| Compound | Space group | Functional | Remark | Highest-frequency Γ mode without LO–TO splitting [1/cm] | observed |
|---|---|---|---|---|---|
| ZnTe | No. 59 | PBEsol | without LO-TO splitting | 205 | ZnTe (zinc blende, F-43m): highest zone-centre phonon 177 cm⁻¹ (single crystal, 300 K, off-resonance Raman) |